{"compound": "Ag5AlCl8", "space_group": "I-4m2", "method": "r2SCAN+rVV10", "calculated VBM–CBM gap [eV]": 2.1}
{"compound": "Mn4S8Zn", "space_group": "R-3m", "method": "HSE06", "calculated VBM–CBM gap [eV]": 0.0}
{"compound": "Br6FLi4Mn", "space_group": "F-43m", "method": "r2SCAN+U+rVV10", "calculated VBM–CBM gap [eV]": 0.0}
{"compound": "Ni6Ir2Ga", "space_group": "P-1", "method": "r²SCAN", "calculated VBM–CBM gap [eV]": 0.0}
{"compound": "CsAgF3", "space_group": "I4/mcm", "method": "HSE06", "calculated VBM–CBM gap [eV]": 2.0}
{"compound": "K2MgBe2Se4", "space_group": "C2/m", "method": "HSE06", "calculated VBM–CBM gap [eV]": 3.6}
{"compound": "BaLa4Co5O15", "space_group": "P-1", "method": "HSE06", "calculated VBM–CBM gap [eV]": 1.5}
{"compound": "AgK3Se4", "space_group": "Immm", "method": "r2SCAN+rVV10", "calculated VBM–CBM gap [eV]": 0.0}
{"compound": "BrCl3Fr4", "space_group": "Cmmm", "method": "HSE06", "calculated VBM–CBM gap [eV]": 5.3}
{"compound": "Mg4Pd5Sn6", "space_group": "R3m", "method": "r²SCAN", "calculated VBM–CBM gap [eV]": 0.0}
{"compound": "RbMg4BiSb2", "space_group": "P4/mmm", "method": "HSE06", "calculated VBM–CBM gap [eV]": 1.0}
{"compound": "C4H11GaN2S2", "space_group": "P2_1/c", "method": "HSE06", "calculated VBM–CBM gap [eV]": 4.9}
{"compound": "Br3ClH2Sc2", "space_group": "P3m1", "method": "HSE06", "calculated VBM–CBM gap [eV]": 3.7}
{"compound": "AlBiO6Te", "space_group": "P312", "method": "HSE06", "calculated VBM–CBM gap [eV]": 3.9}
{"compound": "F7GeTa", "space_group": "P2_1", "method": "HSE06", "calculated VBM–CBM gap [eV]": 5.8}
{"compound": "C14H16N6O2", "space_group": "Cc", "method": "HSE06", "calculated VBM–CBM gap [eV]": 3.6}
{"compound": "Co2GeO3", "space_group": "P-1", "method": "HSE06", "calculated VBM–CBM gap [eV]": 2.6}
{"compound": "As4LaMn6", "space_group": "P-6m2", "method": "r²SCAN", "calculated VBM–CBM gap [eV]": 0.0}
{"compound": "C18H24Cl2N4O2", "space_group": "P-1", "method": "HSE06", "calculated VBM–CBM gap [eV]": 4.6}
{"compound": "Mn5Nb4Sc", "space_group": "P4/mmm", "method": "r²SCAN", "calculated VBM–CBM gap [eV]": 0.0}
{"compound": "BBaBiF10", "space_group": "Pnma", "method": "HSE06", "calculated VBM–CBM gap [eV]": 4.9}
{"compound": "C11H11ClNO5Re", "space_group": "Pc", "method": "r2SCAN+rVV10", "calculated VBM–CBM gap [eV]": 3.0}
{"compound": "C16H12O10", "space_group": "P-1", "method": "HSE06", "calculated VBM–CBM gap [eV]": 3.7}
{"compound": "double perovskite Ba2NaO6Re", "method": "HSE06", "calculated VBM–CBM gap [eV]": 3.3}
{"compound": "Ba2BiLuO6", "space_group": "R-3", "method": "GW (G₀W₀@r2SCAN)", "calculated VBM–CBM gap [eV]": 3.6}
{"compound": "Br6CsGaU", "space_group": "P-31c", "method": "HSE06", "calculated VBM–CBM gap [eV]": 2.6}
{"compound": "Cl2HgTl2", "space_group": "Cmcm", "method": "HSE06", "calculated VBM–CBM gap [eV]": 1.4}
{"compound": "L10 AgAu", "space_group": "P4/mmm", "method": "HSE06", "calculated VBM–CBM gap [eV]": 0.0}
{"compound": "CoO4Te", "space_group": "P2/m", "method": "HSE06", "calculated VBM–CBM gap [eV]": 2.3, "experimental value": "CoO4Te (dirutile-type monoclinic, P21/c): band gap 2.42 eV (optical absorption spectroscopy)"}
{"compound": "calcium copper titanate (CaCu3Ti4O12)", "space_group": "Im-3", "method": "HSE06", "calculated VBM–CBM gap [eV]": 3.2, "experimental value": "band gap 1.6 eV (powder, optical absorption at room temperature)"}
{"compound": "CeCm3(PO4)4", "space_group": "Cm", "method": "r2SCAN+U", "calculated VBM–CBM gap [eV]": 2.0}
{"compound": "Ba5Ru2O9(O2)", "space_group": "C2/c", "method": "HSE06", "calculated VBM–CBM gap [eV]": 2.7}